| compound | symmetry | system | method | remark | result | expt. |
|---|---|---|---|---|---|---|
| tantalum titanium carbide (Ta3Ti2C5) | C2/m | - | PBE | - | mean density of states in a window of roughly ±0.2 eV centred on E_F 0.310 states/eV per atom | - |
| Zn2HfSnO6 | R3 | at 4 GPa | r²SCAN+rVV10 | doubtful | directional harmonic mean hole mass ⟨1/m_h*⟩⁻¹ 3.111 m_e | - |
| hafnium zirconium titanium nitride (Hf2ZrTiN4) | Pmm2 | - | PET-MAD-S 1.6 (machine-learned potential) | without LO-TO splitting | top zone-centre optical mode 574 cm^-1 | - |
| SnCuPF | P4/mmm | - | PET-MAD-S 1.6 (machine-learned potential) | - | V/N 17.4 Å³ per atom | - |
| zirconium titanium nitride (ZrTi2N3) | P-3m1 | - | PBEsol | - | mean density of states in a window of roughly ±0.2 eV centred on E_F 0.355 states/eV per atom | - |
| intermetallic Au5Pd3Sn8 | P-3m1 | lattice fixed to that of Au5Cu3Sn8 | PBEsol | - | mean density of states in a window of roughly ±0.4 eV centred on E_F 0.405 states/eV per atom | - |
| barium calcium hafnium oxide (Ba7CaHf8O24) | Pm-3m | - | PBEsol | - | theoretical bandgap 3.45 eV | - |
| Sn4Ge3C | Pm | - | PET-OMAD-S (machine-learned potential) | - | ΔH_f 0.37 eV/atom | - |
| ordered GaP0.75Sb0.25 | Amm2 | +0.5% strain applied along the [100] axis | PBE | - | a-axis lattice constant 4.034 angstrom; cell length b 8.050 angstrom; c lattice constant 11.37 angstrom; crystal density 4.439 g/cm^3; average distance from each atom to its closest neighbor 2.422 angstrom; shortest P nearest-neighbour distance 2.370 angstrom | - |
| HgTiNSb | P3m1 | - | PBEsol | doubtful | mean density of states in a window of roughly ±0.2 eV centred on E_F 0.144 states/eV per atom | - |
| CoAuSi2As2 | R3m | - | SevenNet-l3i5 (machine-learned potential) | doubtful: it relaxed to a cell whose proportions differ from the given one's by over 8% | V/N 16.4 Å³ per atom | - |
| cubic perovskite CaSnO3 | - | - | GW (G0W0 from LDA) | - | theoretical bandgap 3.60 eV | CaSnO3 (perovskite, Pnma): optical gap = 4.44 eV |
| ZrNbCN | P4/mmm | (001) in-plane biaxial strain of +1.2% | PBEsol | - | a-axis lattice constant 3.214 angstrom; c lattice constant 4.516 angstrom; crystal density 7.481 g/cm^3; average distance from each atom to its closest neighbor 2.258 angstrom; shortest N nearest-neighbour distance 2.258 angstrom; longest N bond length in the first coordination shell 2.273 angstrom | - |
| ZrSi4C4Sn | Imm2 | - | PBE | - | crystal density 4.621 g/cm^3; average distance from each atom to its closest neighbor 2.059 angstrom; a-axis lattice constant 3.075 angstrom; cell length b 17.98 angstrom; c lattice constant 4.815 angstrom; average distance from the Zr site to its 2 nearest neighbors 2.664 angstrom | - |
| CdInAlO4 | R3m | +6.75% shear strain between [11-20] and [0001] | PBE | doubtful | directional harmonic mean hole mass ⟨1/m_h*⟩⁻¹ 2.668 m_e | - |
| Li2SbNbS6 | R3 | - | SevenNet-l3i5 (machine-learned potential) | - | ΔH_f -0.63 eV/atom | - |
| ruthenium cobalt nickel silicide (RuCoNi2Si8) | P2/m | - | PET-OMat-S (machine-learned potential) | - | lowest q = 0 optical phonon frequency ν_opt (minus sign if imaginary) 81.28 cm^-1 | - |
| copper gallium oxide (CuGaO2) | R3m | +1.5% strain applied along the [11-20] axis | r2SCAN | - | mean density of states in a window of roughly ±0.2 eV centred on E_F 0.329 states/eV per atom | - |
| Ba2ZrTiO6 | Pmm2 | -2.25% biaxial strain in the (001) plane | rigid-ion Morse (force field) | doubtful | V/N 13.4 Å³ per atom | - |
| intermetallic NbFe2Al | Fm-3m | lattice fixed to that of VFe2Al | r2SCAN | - | total magnetic moment per atom 0.00 μB per atom | - |
| barium lead tin oxide (BaPbSn2O6) | Pmm2 | (100) in-plane biaxial strain of -1% | PBEsol | - | theoretical minimum direct energy gap 1.338 eV | - |
| In3Ga2P2As3 | R3m | biaxially strained by +1% in the (0001) plane, cell otherwise fixed | HSE06 | - | theoretical bandgap 0.58 eV | - |
| rock salt TiN | - | (001) in-plane biaxial strain of +0.75% | PBE+D3(BJ)-ATM | - | V/N 9.5 Å³ per atom | unstrained TiN (Fm-3m): volume = 9.51 Å³/atom (diffraction) |
| NbTe2 | - | sheet | PBE | - | average distance from each atom to its closest neighbor 2.809 angstrom; separation of the outermost nuclei along the surface normal 3.712 angstrom; a-axis lattice constant 3.651 angstrom; average distance from the Nb site to its 6 nearest neighbors 2.809 angstrom | - |
| PbHgSSe | Pmm2 | - | PBE+D3 | - | mean density of states in a window of roughly ±0.2 eV centred on E_F 0.188 states/eV per atom; ⟨v_F⟩ 5.957 10⁵ m/s | - |
| PtPdSe2S2 | - | sheet | PBE | - | electron affinity (EA) 4.30 eV | - |
| rock salt LiCl | Fm-3m | - | r²SCAN+D3(BJ) | doubtful | average distance from each atom to its closest neighbor 2.519 angstrom | - |
| hafnium zirconium nitride (HfZr2N3) | Cm | +2.4% strain applied along the [001] axis | r2SCAN | - | theoretical bandgap 0.00 eV | - |
| Co2ZnSn | P4/mmm | spins alternating (100) planes | PBEsol | - | total magnetic moment per atom 0.00 μB per atom | - |
| intermetallic TiTaWCo9 | P4mm | - | PBEsol | - | V/N 11.2 Å³ per atom | - |
| ordered Hf0.5Ti0.5Ge | P21/m | - | PBE | - | V/N 17.5 Å³ per atom | - |
| Hf2Ti6CN3 | C2/m | -3% uniaxial strain along [100] | PBEsol | - | V/N 12.9 Å³ per atom | - |